DFT results

When Rb3W (space group Fm-3m, no. 225) is calculated with DFT (PBEsol), the crystal density is 4.532 g/cm³, the mean nearest-neighbour distance is 3.742 Å, the unit-cell parameter a is 8.641 Å, the average distance d_avg from Rb to the 8 nearest atoms is 3.742 Å and the average distance d_avg from W to the 8 nearest atoms is 3.742 Å. When GaP (-0.75% (001) biaxial strain) is calculated with DFT (PBEsol), the crystal density is 4.201 g/cm³, the mean nearest-neighbour distance is 2.347 Å, the minimum first-shell coordination distance d_min of Ga is 2.347 Å, the maximum first-shell Ga–neighbour separation r_max is 2.347 Å and the out-of-plane strain ε⊥ for the (001) orientation is 0.667 %. Measurements on unstrained GaP (F-43m) find a density of 4.13 g/cm³ (theoretical density). When TiAg2In (space group Fm-3m, no. 225) is calculated with DFT (PBEsol), the crystal density is 8.975 g/cm³, the mean nearest-neighbour distance is 2.833 Å, the unit-cell parameter a is 6.543 Å and the mean distance d_avg of the 8 nearest atoms from the Ag site is 2.833 Å. We ran DFT (PBEsol) on Sr2PI (space group R-3m, no. 166) and found that its crystal density is 4.135 g/cm³, its mean nearest-neighbour distance is 3.117 Å, its unit-cell parameter a is 4.470 Å, its lattice constant c is 23.18 Å and its mean distance d_avg of the 3 nearest atoms from the Sr site is 2.993 Å. We ran DFT (PBEsol) on Ti2VCN2 (space group I4/mmm, no. 139) and found that its crystal density is 5.654 g/cm³, its mean nearest-neighbour distance is 2.069 Å, its unit-cell parameter a is 2.943 Å, its lattice constant c is 12.66 Å and its mean distance d_avg of the 6 nearest atoms from the V site is 2.091 Å. We ran DFT (PBEsol) on wurtzite CdO (space group P63mc, no. 186) and found that its crystal density is 6.543 g/cm³, its mean nearest-neighbour distance is 2.192 Å, its unit-cell parameter a is 3.638 Å, its lattice constant c is 5.687 Å and its mean distance d_avg of the 4 nearest atoms from the Cd site is 2.198 Å. In experiments on CdO (cubic, Fm-3m), the density is 8150 kg/m³ (298 K). We ran DFT (PBEsol) on Ti2CIn (space group P63/mmc, no. 194) and found that its crystal density is 6.298 g/cm³, its mean nearest-neighbour distance is 2.330 Å, its unit-cell parameter a is 3.108 Å, its lattice constant c is 14.03 Å and its mean distance d_avg of the 6 nearest atoms from the In site is 3.000 Å. When it is measured, the density is 6.19 g/cm³ (X-ray diffraction) and a = 3.134, c = 14.077 Å (polycrystal, X-ray diffraction). When ordered Zn0.25Cd0.75O (space group Pm-3m, no. 221) is calculated with DFT (PBEsol), the crystal density is 7.836 g/cm³, the mean nearest-neighbour distance is 2.312 Å, the unit-cell parameter a is 4.624 Å, the average distance d_avg from Cd to the 6 nearest atoms is 2.312 Å and the average distance d_avg from Zn to the 6 nearest atoms is 2.312 Å. When Ba3Sr (space group Fm-3m) is calculated with DFT (PBEsol), the crystal density is 3.683 g/cm³, the mean nearest-neighbour distance is 4.182 Å, the unit-cell parameter a is 9.659 Å, the average distance d_avg from Ba to the 8 nearest atoms is 4.182 Å and the average distance d_avg from Sr to the 8 nearest atoms is 4.182 Å. We ran DFT (PBEsol) on ScGaPAs (space group P3m1, no. 156) and found that its crystal density is 3.777 g/cm³, its mean nearest-neighbour distance is 2.433 Å, its unit-cell parameter a is 4.103 Å, its lattice constant c is 6.652 Å and its mean distance d_avg of the 4 nearest atoms from the Sc site is 2.543 Å. We ran DFT (PBEsol) on CsCl-type RuAl (-3% (001) biaxial strain) and found that its crystal density is 8.317 g/cm³, its mean nearest-neighbour distance is 2.553 Å, its minimum first-shell coordination distance d_min of Al is 2.553 Å, its maximum first-shell Al–neighbour separation r_max is 2.553 Å and its out-of-plane strain ε⊥ for the (001) orientation is 3.095 %. Experiment gives unstrained RuAl (CsCl type (B2), Pm-3m) a density of 7.87 g/cm³ (theoretical density). When SiO2 (space group I41/amd, no. 141) is calculated with DFT (PBEsol), the crystal density is 3.844 g/cm³, the mean nearest-neighbour distance is 1.766 Å, the unit-cell parameter a is 3.501 Å, the lattice constant c is 8.471 Å and the shortest Si nearest-neighbor distance is 1.766 Å. In the lab, SiO2 (amorphous, fused quartz glass) shows a density of 2.2 g/cm³ (293 K). We ran DFT (PBEsol) on Na2Te (space group Fm-3m) and found that its crystal density is 3.020 g/cm³, its mean nearest-neighbour distance is 3.141 Å, its unit-cell parameter a is 7.254 Å and its mean distance d_avg of the 4 nearest atoms from the Na site is 3.141 Å. When Na2Te (Fm-3m) is measured, the density is 2.9 g/cm³ and a = 7.314 Å (antifluorite). When ZrVC2 (space group R3m, no. 160) is calculated with r2SCAN meta-GGA, the crystal density is 4.995 g/cm³, the mean nearest-neighbour distance is 1.988 Å, the unit-cell parameter a is 3.398 Å, the lattice constant c is 16.57 Å and the mean distance d_avg of the 4 nearest atoms from the V site is 1.990 Å. We ran DFT (PBEsol) on LaCuSb2 (space group P4/nmm, no. 129) and found that its crystal density is 7.711 g/cm³, its mean nearest-neighbour distance is 2.899 Å, its unit-cell parameter a is 4.346 Å, its lattice constant c is 10.17 Å and its mean distance d_avg of the 8 nearest atoms from the Cu site is 2.859 Å. In experiments on LaCuSb2 (P4/nmm), a = 4.367, c = 10.373 Å (295 K, powder XRD with Si standard). We ran r2SCAN meta-GGA on SrAl4 (space group I4/mmm) and found that its crystal density is 2.934 g/cm³, its mean nearest-neighbour distance is 2.798 Å, its unit-cell parameter a is 4.440 Å, its lattice constant c is 11.23 Å and its average distance from the Al site to its first coordination shell is 2.672 Å. In the lab, SrAl4 (I4/mmm) shows a density of 2.948 g/cm³ (X-ray density) and a = 4.462 Å (BaAl4 type).